Calculated properties

Calculations on rhombohedral SrTiBr6 (R-3m) with DFT-r2SCAN yield a formation energy of -1.8 eV/atom.
Calculations on hexagonal Sc3RhAl3Si2 (P-62m) with DFT-PBEsol yield a formation energy of -0.9 eV/atom.
With DFT-PBEsol, we obtain for Hf2VAu (P4/mmm) a B0 of 149 GPa.
With DFT-HSE06, we obtain for hexagonal NbIrCo (P63/mmc) (external pressure of 8 GPa) a calculated band gap of 0.0 eV.
Calculations on orthorhombic CaPd2GeAs (Fmm2) with OFR2 yield an average DOS within approximately ±0.4 eV of the Fermi level of 0.467 states/eV per atom.
Calculations on orthorhombic ZrPd2Al (Immm) with DFT (LDA) yield an average DOS within approximately ±0.4 eV of the Fermi level of 0.586 states/eV per atom.
With PET-OMat-S+D3(BJ) (machine-learned potential), we obtain for hexagonal BI3 (P63/m) (external pressure of 2 GPa) a mean atomic volume of 32 Å3/atom. Measurements on BI3 (P63/m) at ambient pressure find a volume of 38.48 Å³/atom (diffraction).
Calculations on triclinic SrCuAgSiSSe3 (P1) with DFT-PBEsol yield a calculated band gap of 0.7 eV.
With DFT-PBEsol, we obtain for rhombohedral SnPb3SeTe3 (R3m) a mean atomic volume of 32 Å3/atom.
Calculations on Ni4InSb (C2/m) with r2SCAN+rVV10 yield a mean atomic volume of 13 Å3/atom.
Calculations on Al4PAs3 (C2/m) with DFT-PBEsol yield an average DOS within approximately ±0.4 eV of the Fermi level of 0.345 states/eV per atom and a maximum zone-centre phonon frequency ω_max of the modelled cell of 304.4 1/cm.
Calculations on rhombohedral YCuO3 (R-3c) with DFT-r2SCAN yield an average DOS within approximately ±0.4 eV of the Fermi level of 0.252 states/eV per atom and a maximum zone-centre phonon frequency ω_max of the modelled cell of 629.1 1/cm.